DFT results

Q: What does r2SCAN give for tetragonal PbTiO3 in P4mm (-1.2% uniaxial strain along [100]) (remark: doubtful: two programs disagree under PBEsol)?
A: The lattice constant c is 4.463 Å.
When unstrained PbTiO3 (tetragonal, P4mm) is measured, a = 3.904, c = 4.151 Å.

Task: estimate the M08-SO result for LaSeO3F in P-1.
Answer: calculated smallest direct gap 8.199 eV

Q: What does PBEsol give for orthorhombic AgMg₃Zn₂ in Amm2, no. 38?
A: The formation energy is -0.10 eV/atom.

Task: estimate the r2SCAN result for Sr2PtPd in Fm-3m.
Answer: formation energy -0.68 eV/atom

Task: estimate the SevenNet-0 (machine-learned potential) result for BaSrN6Cl2 in Pm.
Answer: formation energy -0.97 eV/atom

Task: estimate the MACE-MPA-0 (machine-learned potential) result for trigonal Pd₃PtAg₂S₆ in P3̄m1, no. 164.
Answer: energy of mixing from Pd2AgS3 and Pt2AgS3 in the P-3m1 structure -11.87 meV/atom

Q: What does r2SCAN give for orthorhombic LaHfC in Pmmn, no. 59?
A: The density of states within about 0.2 eV of the Fermi level is 0.864 states/eV per atom, the Drude plasma energy (mean over directions) is 3.124 eV and the resistivity times mean free path, ρλ (mean over directions) is 16.27 10⁻¹⁶ Ω m².

Task: estimate the PBEsol+D3(BJ)+SOC result for cubic CaCdSi in F4̄3m, no. 216.
Answer: calculated band gap 0.56 eV

Task: estimate the PET-MAD-S 1.6+D3(BJ) (machine-learned potential) result for Cu2ZnSnSe4 in Pmn21.
Answer: formation energy -0.45 eV/atom
In the lab, Cu2ZnSnSe4 (I-4) shows a formation enthalpy of -392 kJ/mol (calorimetry of direct synthesis from the elements).

Q: What does PBEsol+DMFT give for tetragonal TaVIr₆Al₄ in I4/mmm, no. 139 (ε_[001] = -1.2%, uniaxial)?
A: The largest lasting moment of a d shell in the paramagnet is 0.581 μB, the largest instantaneous moment of a d shell is 1.955 μB and the mass enhancement of the quasiparticles is 1.286.

Task: estimate the PBEsol result for tetragonal Sc₂CuAg in P4/mmm, no. 123.
Answer: transverse speed of sound in a polycrystal 2.448 km/s and elastic Debye temperature 311.4 K

Task: estimate the MACE-MPA-0 (machine-learned potential) result for tetragonal Hf₄W in I4/m, no. 87 (remark: without LO-TO splitting).
Answer: highest zone-center phonon 120 cm-1

Task: estimate the HSE06 result for Y2CuZnSb2O2 in P-4m2.
Answer: volume 19.1 Å³/atom

Task: estimate the TM result for trigonal Al₂MoVN₄ in P3m1, no. 156.
Answer: calculated band gap 0.00 eV

Task: estimate the r2SCAN result for monoclinic Mn₂Fe₂PdPt in P2/m, no. 10 (constrained to the Mn₂Fe₂PdNi lattice).
Answer: lowest optical phonon at the zone centre (negative if imaginary) 92.81 cm⁻¹

Q: What does PBEsol on HSE06 bands + SOC give for rhombohedral GaBAs₂ in R3m, no. 160 (remark: doubtful: the result may have an error that comes from the set-up or the analysis)?
A: The electron mobility at 300 K (mean over directions) is 254.5 cm²/(V s), the electron mobility at 300 K (in the basal plane) is 261.9 cm²/(V s), the electron mobility at 300 K (along c) is 239.7 cm²/(V s), the electron mobility at 300 K (in the strained plane, on average) is 250.8 cm²/(V s), the electron mobility at 300 K (normal to the strained plane) is 261.9 cm²/(V s) and the hole mobility at 300 K (mean over directions) is 988.3 cm²/(V s).

Task: estimate the rVV10 result for BrCl in Cmcm.
Answer: calculated band gap 1.52 eV

Task: estimate the PET-MAD-S 1.6 (machine-learned potential) result for orthorhombic Mg₂ZnGa₅ in Cmmm, no. 65 (remark: without LO-TO splitting).
Answer: highest zone-center phonon 241 cm-1

Q: What does r2SCAN+SOC give for cubic V₂NbFe in Fm3̄m, no. 225?
A: The density of states within about 0.2 eV of the Fermi level is 0.684 states/eV per atom.

Task: estimate the evGW@r2SCAN result for Ca2Ga2Se5 in P-3m1 (on the lattice of Ca2Al2Se5).
Answer: calculated smallest direct gap 1.659 eV

Q: What does PBEsol give for tetragonal YLuVAsO₈ in I4̄m2, no. 119 (remark: doubtful)?
A: The hole mass (harmonic mean over directions) is 4.123 m_e.

Task: estimate the HSE06 result for rhombohedral ordered AlP₀.₅Sb₀.₅ in R3m, no. 160.
Answer: calculated smallest direct gap 1.075 eV

Task: estimate the PBEsol result for tetragonal NaCuC₂ in P4/mmm, no. 123 (ε_[100] = +1%, uniaxial) (remark: doubtful).
Answer: mean electronic relative permittivity 4.856 and long-wavelength refractive index (mean over directions) 2.204

Q: What does BEEF-vdW give for hexagonal W₅MoN₆ in P6̄2m, no. 189?
A: The formation energy is -0.04 eV/atom.